[PBE+D3(BJ)] Sn4S7Se [P1]: unit cell dimension a = 3.691 Å, lattice parameter b = 6.390 Å, lattice parameter c = 12.23 Å
[r2SCAN+rVV10] Ti-Al compound TiAl2 [No. 141], (0 0 1) slab, 6.1-Å-thick slab: workfunction = 4.35 eV
[hybrid DFT (HSE06)] ordered Ge0.25Si0.75 (0 1 0) surface [No. 11], H-terminated 5.8 Å slab: theoretical band gap = 2.84 eV
[vdW-DF-cx] LiCdC12 [P6/mmm], Hg substituting for Cd, 1 in 4 (remark: doubtful: it includes the strain energy of another functional's geometry): ΔE_sub = -0.43 eV
[PET-OMAD-S (machine-learned potential)] Ti-Pd-Zn compound TiPd2Zn [No. 123]: V/N = 14.6 Å³/atom
[PBE+rVV10L] tantalum monophosphide (TaP) [No. 109]: theoretical band gap = 0.00 eV [expt.: band gap = 0 eV (metallic, no gap)]
[DFT (PBEsol)] manganese zinc sulfide (Mn2ZnS3) [No. 71] (remark: not the ground state): unit cell dimension a = 3.500 Å, lattice parameter b = 4.976 Å, lattice parameter c = 10.67 Å, density = 4.849 g/cm3, mean nearest-neighbour (NN) spacing = 2.486 Å, shortest nearest-neighbor distance = 2.485 Å
[hybrid DFT (HSE06)] Hf3ZrO8 [Pmm2], neutral Zr-on-Hf antisite (site 1 of 2), 48-atom cell: theoretical maximum gap around the Fermi energy = 6.085 eV, theoretical E_LUMO − E_HOMO = 6.085 eV
[PBE+D3(BJ)] Cd3Hg2S3Se2 [No. 160] (remark: doubtful: it includes the strain energy of another functional's geometry): formation energy from the elements = -0.46 eV per atom
[DFT (PBEsol)] aluminum hafnium zirconium carbide (Al4HfZrC5) [No. 160]: formation energy from the elements = -0.42 eV per atom
[RPBE] Cs3BrI2 (1 1 0) surface [No. 123], 6.3-Å-thick slab (remark: doubtful: it includes the strain energy of another functional's geometry): surface energy γ = 0.04 J m⁻²
[DFT (r2SCAN)] alpha-molybdenum diboride: near-Fermi-level density of states (DOS, window half-width ≈ 0.4 eV) = 0.482 states/eV per atom
[DFT (PBE)] delafossite LaCuO2 (11-20) surface [No. 166], 7.6-Å-thick slab: electron affinity = 1.53 eV
[DFT (PBEsol)] Ti2HfCN2 [No. 44], substitutional Mn on the Ti site (Mn_Ti) (site 2 of 2), substitution level 1/10: near-Fermi-level density of states (DOS, window half-width ≈ 0.4 eV) = 0.376 states/eV per atom, spin polarisation of the electronic states near the Fermi level = 6.19 %, total spin magnetic moment of the cell = 2.862 μ_B, maximum site-projected spin moment = 2.571 μ_B
[SevenNet-0 (machine-learned potential)] wurtzite zinc(II) sulfide, neutral F in an interstitial position (F_i), Zn-rich case, periodic cell with 36 atoms: E_form = -1.62 eV
[MS2] ordered Mo0.25W0.75Te2 [No. 6]: near-Fermi-level density of states (DOS, window half-width ≈ 0.4 eV) = 0.295 states/eV per atom